DFT results

GaB2P3 (P3m1, No. 156), ε_biax = -1.6% in the (0001) plane by LDA -> calculated energy band gap 0.00 eV
In2Al2SbAs3 (P-4m2, No. 115) by LDA -> mean atomic volume 26.2 A^3/atom
Ca2FeO3 (Immm) by BEEF-vdW (remark: not the ground state) -> magnetization M 0.00 μ_B/atom
ilmenite-type MgMnO3 by LDA (remark: not the ground state) -> maximum spin magnetic moment on a single atom 2.926 μB [lab value: ordered moment 2.527 μB (for Mn, 3 K, powder neutron diffraction)]
titanium vanadium silicide (Ti2VSi2) (P4/mbm, No. 127), uniaxial [110] strain of +1% by r²SCAN -> N(E) within ~0.2 eV of EF 0.501 states/eV per atom, strain energy 1.299 meV per atom, uniaxial stress σ (positive in tension) 2.732 GPa
cubic aluminum phosphide by PBEsol -> mean atomic volume 20.4 A^3/atom
CsMgAgSe2 (Cmme) by SevenNet-0 (machine-learned potential) -> formation enthalpy -0.97 eV atom⁻¹
InGa2Al2As5 (I-4m2) by revTPSS (remark: doubtful: it includes the strain energy of another functional's geometry) -> formation enthalpy -0.32 eV atom⁻¹
LiCa2PO (P4/mmm, No. 123) by r²SCAN -> mean atomic volume 17.3 A^3/atom
ScNbO4 (scandium niobate) (Cmc21, No. 36), ε_biax = +2.4% in the (001) plane by AM05 -> strain energy 12.78 meV per atom, average in-plane stress (σxx + σyy)/2 (tensile > 0) 6.465 GPa
lanthanum molybdenum nitride (LaMoN2) (P4/mmm, No. 123) by r2SCAN+SOC -> mean atomic volume 14.4 A^3/atom
RbAuO2 (C2/m), on the lattice of KAuO2 by HSE06 -> mean distance to the closest neighbouring atom 2.182 Å, mean Rb-site bond distance (CN = 6) 2.762 Å
BeCu2GeSe4 (I-42m, No. 121) by vdW-DF3-opt2 -> formation enthalpy -0.34 eV atom⁻¹
scandium palladium silicide (ScPdSi) (P-62m, No. 189) by MACE-MPA-0 (machine-learned potential) -> formation enthalpy -0.98 eV atom⁻¹
ZrTe2 (R-3m) by LDA -> N(E) within ~0.2 eV of EF 0.350 states/eV per atom, average electron speed at the Fermi level 5.629 10⁵ m/s
Cs2SeI4 (I4/mmm, No. 139), +2.4% (001) biaxial strain, out-of-plane dimension fixed by r²SCAN -> static dielectric constant ε0 6.8
copper tin bromide (Cu2SnBr6) (R-3, No. 148) by r2SCAN+D3(BJ)-ATM -> electron band mass 0.23 m_e
Ba4ZnCd intermetallic (Cmmm, No. 65), ε_biax = -4.5% in the (001) plane by vdW-DF3-opt1 -> mean atomic volume 39.0 A^3/atom
NaH (Fm-3m) by PBEsol -> calculated energy band gap 3.60 eV
KNa2Au3SbP (R3m, No. 160) by LDA -> lowest optical phonon frequency at Γ (imaginary shown as negative) 42.19 1/cm
CsCaCO3F (P-6m2, No. 187) by SevenNet-0 (machine-learned potential) (remark: without LO-TO splitting) -> top zone-centre optical mode 1409 1/cm
ZrNbV2Ge2 (P4mm) by TM (remark: doubtful: the cell isn't fully relaxed) -> formation enthalpy -0.70 eV atom⁻¹
TiGe3O8 (P2/m, No. 10) by PBEsol -> formation enthalpy -2.09 eV atom⁻¹
Sc2SnSe3S (Cm) by PET-OMat-S (machine-learned potential) -> polycrystalline shear modulus in the Voigt-Reuss-Hill approximation 22.46 GPa, E_Hill 57.63 GPa, highest zone-center phonon frequency of the computed cell 297.6 1/cm, ΔH_mix relative to Sc2SnSe4 (C2/m) and Sc2SnS4 (C2/m) -3.814 meV per atom, Poisson's ratio (Voigt–Reuss–Hill average) 0.283, vL (polycrystal) 4.149 km/s
AgAlSiS4 (I-4, No. 82), ε_biax = -0.5% in the (001) plane by r²SCAN -> strain energy 0.128 meV per atom, average in-plane stress (σxx + σyy)/2 (tensile > 0) -0.198 GPa
InGa3Te3S (P3m1, No. 156) by rVV10 -> second-order elastic constant C33 37.20 GPa, second-order elastic constant C44 8.13 GPa, Poisson's ratio (Voigt–Reuss–Hill average) 0.274
TiP2S6 (R3, No. 146) by r2SCAN+D3(BJ) -> calculated energy band gap 1.46 eV
alpha-tin monosulfide by r²SCAN -> lowest optical phonon frequency at Γ (imaginary shown as negative) 38.09 1/cm, lattice thermal conductivity (κxx + κyy + κzz)/3 at 300 K 2.665 W/m-K, isotopically pure lattice thermal conductivity κ_pure at 300 K, averaged over x, y and z 2.738 W/m-K [lab value: thermal conductivity 3.03 W/(m K) (single crystal, 298 K, lattice part, before Se alloying)]
Ge3Si2 (I41/amd, No. 141) by HISS -> lowest optical phonon frequency at Γ (imaginary shown as negative) 75.56 1/cm
cesium sodium lithium selenide (Cs2NaLiSe2) (P-4m2, No. 115) by WC (remark: without LO-TO splitting) -> top zone-centre optical mode 299 1/cm
MgCdPbZnSe4 (I-4, No. 82), uniaxial [110] strain of +1% by r²SCAN -> lowest optical phonon frequency at Γ (imaginary shown as negative) 41.81 1/cm, average ε∞ 6.292, directionally averaged long-wavelength refractive index 2.508
yttrium aluminum nitride (YAlN2) (C2/m, No. 12) by LDA -> lowest optical phonon frequency at Γ (imaginary shown as negative) 159.3 1/cm